MACE-MPA-0 (machine-learned potential) predicts that the sodium lithium copper selenide NaLiCu₂Se₂ (Immm) has a volume per atom of 25.9 Å3/atom.
DFT (PBE) gives hexagonal GaN (under biaxial strain of +1% in the (0001) plane) a volume per atom of 11.9 Å3/atom. Experiment gives unstrained GaN (P63mc) a volume of 11.52 Å³/atom (diffraction).
SevenNet-0 (machine-learned potential) predicts that Li2TaNbO6 (R-3) (+2% uniaxial strain along [1-100]) has a volume per atom of 11.1 Å3/atom.
BLYP predicts that Pb3HfTi2O9 (Cmmm) (at 6 GPa) has a volume per atom of 13.2 Å3/atom.
PBE+D3(BJ) predicts that rhombohedral Sb₂Se₃ has a volume per atom of 26.2 Å3/atom. Experimentally, Sb2Se3 (Pnma) has a volume of 26.92 Å³/atom (diffraction).
r2SCAN meta-GGA gives the hafnium niobium boride HfNbB₄ (P6/mmm) a volume per atom of 9.5 Å3/atom.
rVV10 predicts that LiO₃P (R3m) has a volume per atom of 14.9 Å3/atom. When LiO3P (P21/c) is measured, the volume is 11.91 Å³/atom (diffraction).
DFT (PBEsol) predicts that intermetallic IrPtCoAl₃ (P4mm) (uniaxial strain ε = -0.8% along [100]) has a volume per atom of 13.0 Å3/atom.
DFT (PBEsol) gives intermetallic NiIn₄ (Ccce) (under biaxial strain of +2% in the (001) plane) (remark: doubtful: the cell's symmetry or starting geometry may have kept it from a lower structure) a volume per atom of 23.1 Å3/atom.
PBE+D3(BJ) predicts that 1T-NiTe₂ has a volume per atom of 21.8 Å3/atom. When it is measured, the volume is 22.94 Å³/atom (diffraction).
rigid-ion Morse (force field) gives MgZn3O4 (Amm2) (+2% uniaxial strain along [100]) a volume per atom of 12.2 Å3/atom.
SevenNet-0+D3(BJ) (machine-learned potential) gives the tantalum niobium nitride TaNbN₂ (Pc) a volume per atom of 10.8 Å3/atom.